Simulation summary

## MnCo₂Pt₈ (space group C2/m), under biaxial strain of -2% in the (100) plane
DFT-PBEsol results
density of electronic states g(E) within roughly 0.4 eV on either side of the Fermi level: 1.123 states/eV per atom
DOS spin polarization near EF: -15.81 %
maximum atom-resolved spin moment: 3.480 Bohr magnetons
strain energy Es: 12.38 meV atom⁻¹
average of the two in-plane principal stresses (tension taken as positive): -7.238 GPa

## Sr2ScRuO6 (space group Fm-3m)
DFT-HSE06 results
remark: not the ground state
maximum atom-resolved spin moment: 2.140 Bohr magnetons
observed: Sr2ScRuO6 (P21/c): ordered moment 1.97 μB (for Ru, 3 K, neutron powder diffraction)

## Hf3S5Se (space group Cm), +2.25% shear strain between [010] and [100]
PET-MAD-S 1.6+D3(BJ) (machine-learned potential) results
strain energy Es: 0.745 meV atom⁻¹
shearing stress (τ): 0.459 GPa

## CaBeSbH (space group P3m1)
DFT-r2SCAN results
electron effective mass: 0.47 mₑ

## PtS (space group P42/m), +1% biaxial strain in the (100) plane
GFN1-xTB (tight binding) results
calculated electronic band gap: 0.29 eV
observed: unstrained PtS (P42/mmc): optical gap 0.8 eV (300 K, direct)

## TaW₅Ti (space group Fmm2)
r²SCAN+rVV10 results
density of electronic states g(E) within roughly 0.2 eV on either side of the Fermi level: 0.591 states/eV per atom

## NaBa₂O₆I (space group Fm3̄m)
DFT (LDA) results
compression modulus: 104 GPa

## KAg₂PCl₆ (space group R3), (0001) in-plane biaxial strain of +3%, no out-of-plane cell relaxation
WC results
electron effective mass: 1.17 mₑ